Calculations on NbWMo2 (space group Pm) (+3% biaxial strain in the (001) plane) with PBE yield a D(E) averaged from about 0.2 eV below to about 0.2 eV above EF of 0.449 states/eV per atom, an elastic strain energy of 32.40 meV/atom and a ⟨σ∥⟩ (tension positive) of 10.83 GPa.
With PBE, we obtain for tetragonal RuNiCuAl (space group P4mm) (+1% uniaxial strain along [001]) a D(E) averaged from about 0.2 eV below to about 0.2 eV above EF of 0.971 states/eV per atom and a mean magnitude of the group velocity on the Fermi surface of 2.632 10⁵ m/s.
With LDA, we obtain for MoReS4 (space group P-6m2) (on the lattice of MoReSe4) a D(E) averaged from about 0.2 eV below to about 0.2 eV above EF of 0.486 states/eV per atom.
With WC, we obtain for Co6Pd (space group C2/m) (-3% biaxial strain in the (100) plane, other dimensions held) a D(E) averaged from about 0.2 eV below to about 0.2 eV above EF of 1.004 states/eV per atom, a spin polarization near EF of -67.75 % and a max. atomic spin moment ms of 1.639 μB.
Calculations on LaPd5 (space group P6/mmm) (+3% biaxial strain in the (0001) plane, other dimensions held) with SCAN yield a D(E) averaged from about 0.2 eV below to about 0.2 eV above EF of 0.838 states/eV per atom, an elastic strain energy of 29.79 meV/atom and a ⟨σ∥⟩ (tension positive) of 8.000 GPa.
With WC, we obtain for PtIrSi (space group F-43m) a D(E) averaged from about 0.2 eV below to about 0.2 eV above EF of 0.292 states/eV per atom and a mean magnitude of the group velocity on the Fermi surface of 10.57 10⁵ m/s.
With r2SCAN, we obtain for hexagonal NbTaP₂ (space group P6̄m2) (remark: doubtful) a D(E) averaged from about 0.2 eV below to about 0.2 eV above EF of 0.154 states/eV per atom.
Calculations on monoclinic Ag₂Cu₃InSn₂ (space group Pm) (+3% shear strain between [001] and [010]) with PBE yield a D(E) averaged from about 0.2 eV below to about 0.2 eV above EF of 0.350 states/eV per atom, an elastic strain energy of 1.355 meV/atom and a shear stress σs of 0.757 GPa.
Calculations on L1₀-ordered AuAg (+1.5% uniaxial strain along [100]) with SCAN yield a D(E) averaged from about 0.2 eV below to about 0.2 eV above EF of 0.279 states/eV per atom and a mean magnitude of the group velocity on the Fermi surface of 12.60 10⁵ m/s.
Calculations on rocksalt NbC (space group Fm3̄m) with r2SCAN yield a D(E) averaged from about 0.2 eV below to about 0.2 eV above EF of 0.363 states/eV per atom, a mean magnitude of the group velocity on the Fermi surface of 8.253 10⁵ m/s, a Hill-averaged shear modulus GH of 203.1 GPa, a Young's modulus (Voigt–Reuss–Hill average) of 500.4 GPa, a C11 of 661.1 GPa and a C12 of 136.0 GPa. In the lab, it shows a shear modulus of 198 GPa (room-temperature experiment of Brown et al. 1966), a Young's modulus of 580 GPa, a C11 of 620 GPa (rock salt, single crystal) and a C12 of 200 GPa (rock salt, single crystal).
With GFN1-xTB (tight binding), we obtain for rhombohedral SnSi₄Ge₅ (space group R3m) (-2.25% biaxial strain in the (0001) plane) a D(E) averaged from about 0.2 eV below to about 0.2 eV above EF of 0.090 states/eV per atom, an elastic strain energy of 11.24 meV/atom and a ⟨σ∥⟩ (tension positive) of -3.227 GPa.
Calculations on monoclinic PtAuNi₂Si₄ (space group Pm) with LDA yield a D(E) averaged from about 0.2 eV below to about 0.2 eV above EF of 0.384 states/eV per atom.
Calculations on Fe5Ni (space group Cmmm) (+4.5% shear strain between [100] and [010]) with PBE yield a D(E) averaged from about 0.2 eV below to about 0.2 eV above EF of 0.962 states/eV per atom, a spin polarization near EF of -43.09 %, a max. atomic spin moment ms of 2.701 μB, an elastic strain energy of 4.117 meV/atom and a shear stress σs of 2.422 GPa.
Calculations on rhombohedral NiCu₂Al (space group R3̄m) with TPSS yield a D(E) averaged from about 0.2 eV below to about 0.2 eV above EF of 0.602 states/eV per atom and a mean magnitude of the group velocity on the Fermi surface of 4.426 10⁵ m/s.
With LDA, we obtain for rhombohedral Ru₂PtAgAl₄ (space group R3̄m) a D(E) averaged from about 0.2 eV below to about 0.2 eV above EF of 0.566 states/eV per atom.
Calculations on BaAg5 (space group P6/mmm) (+0.8% biaxial strain in the (0001) plane) with PBEsol (remark: doubtful) yield a D(E) averaged from about 0.2 eV below to about 0.2 eV above EF of 0.510 states/eV per atom.
Calculations on MoCrC2 (space group P63/mmc) with r2SCAN (remark: doubtful: the average over energy may be far from the value at the Fermi level itself, and can even change the other way) yield a D(E) averaged from about 0.2 eV below to about 0.2 eV above EF of 0.298 states/eV per atom.
With r2SCAN+rVV10, we obtain for trigonal HfSeTe (space group P3̄m1) a D(E) averaged from about 0.2 eV below to about 0.2 eV above EF of 0.147 states/eV per atom.
Calculations on B2 RuAl (space group Pm3̄m) (+2% biaxial strain in the (111) plane) with rev-vdW-DF2 yield a D(E) averaged from about 0.2 eV below to about 0.2 eV above EF of 0.833 states/eV per atom, a mean magnitude of the group velocity on the Fermi surface of 5.326 10⁵ m/s, an elastic strain energy of 13.42 meV/atom and a ⟨σ∥⟩ (tension positive) of 7.673 GPa.
With LDA, we obtain for hexagonal BaCu (space group P6₃/mmc) a D(E) averaged from about 0.2 eV below to about 0.2 eV above EF of 0.647 states/eV per atom.
With rev-vdW-DF2, we obtain for monoclinic TaNbMo₃ (space group Cm) (-1% uniaxial strain along [010]) a D(E) averaged from about 0.2 eV below to about 0.2 eV above EF of 0.533 states/eV per atom, an elastic strain energy of 1.662 meV/atom and a uniaxial stress σ (positive in tension) of -3.366 GPa.
Calculations on WMoN2 (space group P3m1) (-4.5% biaxial strain in the (0001) plane) with PBE yield a D(E) averaged from about 0.2 eV below to about 0.2 eV above EF of 0.641 states/eV per atom.
Calculations on tetragonal AuCu₂AsTe₄ (space group P4̄2m) with PW91 yield a D(E) averaged from about 0.2 eV below to about 0.2 eV above EF of 0.618 states/eV per atom.
Calculations on tetragonal La₂CoO₄ (space group I4/mmm) (+2% biaxial strain in the (001) plane, other dimensions held) with PBEsol yield a D(E) averaged from about 0.2 eV below to about 0.2 eV above EF of 0.442 states/eV per atom, a spin polarization near EF of -60.65 %, a max. atomic spin moment ms of 1.595 μB, an elastic strain energy of 10.27 meV/atom and a ⟨σ∥⟩ (tension positive) of 6.527 GPa. When unstrained La2CoO4 (phase not stated) is measured, the ordered moment is 2.9 μB (single crystal, for Co, same in both magnetic phases, not corrected for zero-point reduction, neutron diffraction).
Calculations on tetragonal Mg₂HgSn₂S₅ (space group I4/mmm) with WC (remark: doubtful) yield a D(E) averaged from about 0.2 eV below to about 0.2 eV above EF of 0.187 states/eV per atom.
Calculations on tetragonal CuO (space group P4₂/mmc) with PBE+D3(BJ) yield a D(E) averaged from about 0.2 eV below to about 0.2 eV above EF of 0.553 states/eV per atom and a mean magnitude of the group velocity on the Fermi surface of 2.996 10⁵ m/s.
Calculations on SnSiSb2 (space group P4/mmm) with rev-vdW-DF2 yield a D(E) averaged from about 0.2 eV below to about 0.2 eV above EF of 0.573 states/eV per atom.
Calculations on orthorhombic CdCu₃S₄ (space group Amm2) with PBEsol yield a D(E) averaged from about 0.2 eV below to about 0.2 eV above EF of 0.788 states/eV per atom.
Calculations on HfTaC2 (space group P4/mmm) with LDA yield a D(E) averaged from about 0.2 eV below to about 0.2 eV above EF of 0.264 states/eV per atom and a mean magnitude of the group velocity on the Fermi surface of 8.042 10⁵ m/s.
Calculations on hexagonal TaC (space group P6₃/mmc) with PBE yield a D(E) averaged from about 0.2 eV below to about 0.2 eV above EF of 0.425 states/eV per atom and a mean magnitude of the group velocity on the Fermi surface of 6.221 10⁵ m/s.
With MS2, we obtain for ZrWSi4 (space group F222) a D(E) averaged from about 0.2 eV below to about 0.2 eV above EF of 0.244 states/eV per atom.
With PBE, we obtain for tetragonal Si₂CGe (space group P4̄m2) (-2% uniaxial strain along [100]) a D(E) averaged from about 0.2 eV below to about 0.2 eV above EF of 0.176 states/eV per atom and a uniaxial stress σ (positive in tension) of -0.248 GPa.